First-principles data

PW91 predicts that a freestanding sheet of Mo3SSe5 has a calculated band gap E_g of 1.48 eV.

PET-OMat-S (machine-learned potential) gives Nb3Te5Se (space group Cm) a compression modulus of 61 GPa.

PBE predicts that TaNbP2 (space group P1) (Imm2 order) (remark: doubtful: it includes the strain energy of another functional's geometry) has an E − E(Pc ordering) of -0.503 meV/atom.

PET-MAD-S 1.6 (machine-learned potential) predicts that CdZnSnO4 (space group Imma) (under biaxial strain of +1.6% in the (010) plane, other dimensions fixed) has an energy relative to the unstrained structure of 6.038 meV/atom and an average in-plane stress (tensile positive) of 4.527 GPa.

MACE-MPA-0 (machine-learned potential) gives Hg2Zn2S3Se (space group P3m1) a formation energy of -0.43 eV atom⁻¹.

r²SCAN predicts that WVSe2Te2 (space group P-6m2) (with the lattice vectors of WMoSe2Te2) has a net magnetic moment μ of 0.18 Bohr magnetons per atom.

MACE-MPA-0 (machine-learned potential) predicts that NiCu (space group Cmmm) has a V/N of 11.5 Å³ per atom.

PBEsol gives Co2HfSi2 (space group I4/mmm) (+0.8% uniaxial strain along [001]) a density of electronic states g(E) within roughly 0.2 eV on either side of the Fermi level of 0.487 states/eV per atom, an energy relative to the unstrained structure of 0.616 meV/atom and a uniaxial stress (tension positive) of 2.220 GPa.

PBE gives InGa2Al2Sb5 (space group Cm) (+0.8% biaxial strain in the (010) plane) a distance from Ga to its farthest first-shell neighbor of 2.726 Å and an out-of-plane strain ε_⊥ for the (010) orientation of -0.444 %.

SevenNet-l3i5 (machine-learned potential) predicts that quartz-type GaAsO4 ((0001) in-plane biaxial strain of -1%) has a V/N of 14.4 Å³ per atom. In experiments on unstrained GaAsO4 (P3121), the volume is 13.63 Å³/atom (293 K, diffraction).

r²SCAN+SOC gives Lu8Te (space group P-62m) (-3% [11-20] uniaxial strain, lateral dimensions fixed) a calculated band gap E_g of 0.00 eV.

AM05 predicts that GeSi7 (space group R3m) has a calculated smallest direct gap of 1.277 eV.